r²SCAN0 gives Na2K4AsP (P-6m2) a V/N of 31 Å³ per atom.

GGA-PBEsol gives SrBe2P2 (I4/mmm) a CBM effective mass of 0.37 m0.

GGA-PBEsol gives Sn4Ag3 (R-3m) a V/N of 23 Å³ per atom.

MN15-L predicts that LaY (P-6m2) has a DOS near EF (about ±0.2 eV) of 2.002 states/eV per atom and a Fermi velocity averaged over the Fermi surface of 2.713 10⁵ m/s.

GGA-PBEsol predicts that Mg3Ba3AsN2H3 (R3) has a calculated Eg (direct) of 1.268 eV.

HSE predicts that PdRu3Zr2Si3 (Amm2) (remark: doubtful: it includes the strain energy of another functional's geometry) has a formation energy from the elements of -0.9 eV per atom.

r²SCAN predicts that tetragonal lanthanum vanadate (I4_1/amd) (at 3 GPa) has a lattice parameter a of 7.390 angstrom, a c lattice constant of 6.516 angstrom, a crystallographic density Dx of 4.738 g/cm³, a mean nearest-neighbor separation of 1.828 angstrom, a minimum distance from La to its nearest neighbors of 2.439 angstrom and a longest La bond length in the first coordination shell of 2.543 angstrom. As measured, LaVO4 (I41/amd) at ambient pressure has a = 7.457, c = 6.548 Å (powder).

mBEEF gives VMo (Cmm2) a calculated Eg of 0.0 eV.